DFT results

Cd4SSe2Te (P4mm); PBEsol; E_f -0.41 eV per atom
Y6AlGaC2 (Fm-3m); HSE06; shear modulus (VRH average) 73.25 GPa; VRH-averaged elastic modulus E 170.6 GPa; stiffness matrix element C11 192.0 GPa; stiffness matrix element C12 31.07 GPa; stiffness matrix element C44 68.79 GPa; maximum zone-centre vibrational frequency of the computational cell 515.0 1/cm
Mg₄KAs₃ (R3̄m, no. 166); PET-MAD-S 1.6 (machine-learned potential); B0 35 GPa
Y4AgZn (P4/mmm); MACE-MPA-0 (machine-learned potential); E_f -0.21 eV per atom
In₄SiGe₃O₁₄ (P1, no. 1); r2SCAN+D3(BJ) (remark: doubtful: the cell isn't fully relaxed); CBM effective mass 0.29 m₀
CdBeGe₂P₄ (I4̄, no. 82); MACE-MPA-0 (machine-learned potential) (remark: without LO-TO splitting); highest optical phonon frequency at Γ 476 1/cm
infinite-layer CuCaO₂, +1.6% isotropic strain within the (110) plane; r²SCAN; a 3.852 Å; c-axis length 3.215 Å; mass density 4.722 g/cm3; average nearest-neighbor distance 2.072 Å; shortest center-to-vertex distance in the Cu coordination polyhedron 1.926 Å; longest Cu bond length in the first coordination shell 1.926 Å [observed: unstrained CuCaO2 (P4/mmm): a = 3.853, c = 3.177 Å (powder)]
tungsten dinitride (WN₂) (P6̄m2, no. 187), -1.2% isotropic strain within the (101̄0) plane; PBEsol; average volume per atom 9.3 Å³/atom [observed: unstrained WN2 (R-3m): volume = 13.18 Å³/atom (diffraction)]
Ba2NI (P63/mmc), at 0.5 GPa; r²SCAN; average volume per atom 31.6 Å³/atom
BaSrLuAsO6 (F-43m); PBEsol; B0 159 GPa
SmKSe₂ (R3̄m, no. 166), external pressure of 1.5 GPa; r²SCAN; net magnetic moment μ 1.25 Bohr magnetons per atom
InGa₅PBi₅ (P3m1, no. 156); HSE06; theoretical bandgap 0.00 eV
BaSrIn2 (P4/mmm); PET-MAD-S 1.6 (machine-learned potential); softest optical mode frequency at q = 0 (negative if unstable) 66.39 1/cm
ZnPt₄La (Cmmm, no. 65); PBEsol (remark: without LO-TO splitting); highest optical phonon frequency at Γ 247 1/cm
SnIn₃AgAu (Pmm2, no. 25); r2SCAN+SOC; mean density of states in a window of roughly ±0.2 eV centred on EF 0.347 states/eV per atom
Rb₃SeO₄H (P4̄3m, no. 215), with the lattice vectors of Cs₃SeO₄H; LDA; εs 8.2